Calculated properties

We ran HSE06 on Cu2SnTe3 [Imm2] (+1.5% biaxial strain in the (010) plane) (remark: doubtful) and found that its computed band gap is 0.25 eV.

We ran HSE03 on Ti2Co [I4/mmm] (under uniaxial strain of +1.2% in the [110] direction) and found that its computed band gap is 0.00 eV. As measured, unstrained Ti2Co (Fd-3m) has a band gap of 0 eV (a metal, no gap).

We ran HSE06+D3(BJ) on Bi4Ge3O12 [I4/mmm] and found that its computed band gap is 2.53 eV. When Bi4Ge3O12 (eulytite, I-43d) is measured, the band gap is 4.1 eV (298 K, approximate).

We ran evGW0@r2SCAN on BiN2F5 [Immm] (biaxially strained by +1.5% in the (100) plane) and found that its computed band gap is 7.28 eV.

When cubic Laves phase HfMo2 is calculated with HSE06, the computed band gap is 0.00 eV. As measured, HfMo2 (Laves) has a band gap of 0 eV (a metal, no gap).

We ran r²SCAN on Ir2Si [P-62m] and found that its computed band gap is 0.00 eV.

We ran HSE06 on BeHgPbSe4 [I-4] and found that its computed band gap is 0.86 eV.

We ran HSE06 on SrMnIn3 [Pm-3m] (+2% strain along the [001] axis, no transverse cell relaxation) and found that its computed band gap is 0.00 eV.

We ran HSE06 on hexagonal Gd2O3 (biaxially strained by +0.5% in the (10-10) plane) (remark: doubtful: the k-points may have missed a band edge, or a crossing of bands) and found that its computed band gap is 5.53 eV. Measurements on unstrained Gd2O3 (bixbyite, Ia-3) find a band gap of 5.3 eV.

We ran HSE06 on Mg4HgS2Te3 [Cm] (at the lattice parameters of Cd4HgS2Te3) and found that its computed band gap is 1.91 eV.

When BaAu2SiS3Se [P1] (P1-type order, 50% pairs of dissimilar atoms) is calculated with PBE0, the computed band gap is 2.44 eV.

When LiMnSbO [Pmma] (at the lattice parameters of LiMnAsO) is calculated with BEEF-vdW, the computed band gap is 0.00 eV.

We ran r²SCAN on SnSiTe3 [P-31m] (biaxially strained by +1.5% in the (0001) plane) and found that its computed band gap is 0.00 eV.

We ran GW (G0W0@r2SCAN) on monoclinic AgCNS (under uniaxial strain of +3% in the [100] direction) and found that its computed band gap is 3.81 eV. Measurements on AgCNS (C2/c) find a band gap of 3.4 eV (powder, nanostructure, diffuse reflectance).

We ran HSE06+D3(BJ) on C12H14N4O6Cd [P-1] and found that its computed band gap is 3.99 eV.

When Sc2Cu6Ge [C2/m] (under uniaxial strain of +1.5% in the [100] direction) is calculated with r²SCAN, the computed band gap is 0.00 eV.

We ran LDA on Mg3Pb3Se2Te4 [P3m1] (at the lattice parameters of Mg3Cd3Se2Te4) and found that its computed band gap is 0.55 eV.

We ran HSE06+D3(BJ) on MgZn5O6 [C222] (-0.8% biaxial strain in the (010) plane) and found that its computed band gap is 2.79 eV.

We ran BEEF-vdW on Hg2CdTe3 [P-3m1] (at the lattice parameters of Hg2ZnTe3) and found that its computed band gap is 0.00 eV.

When InGa5P2Sb4 [P3m1] (on the lattice of InGa5P2As4) is calculated with LDA, the computed band gap is 0.00 eV.

We ran N12-SX on C5FeO5 [C2/c] (2 GPa) and found that its computed band gap is 4.74 eV.

When ScPS2Se2 [P1] is calculated with HSE06, the computed band gap is 1.95 eV.

When HfSi3C4 [Amm2] (Pm ordering) is calculated with evGW0@r2SCAN, the computed band gap is 1.56 eV.

When TaPd [P4/nmm] (biaxially strained by -1.5% in the (001) plane) is calculated with OFR2, the computed band gap is 0.00 eV.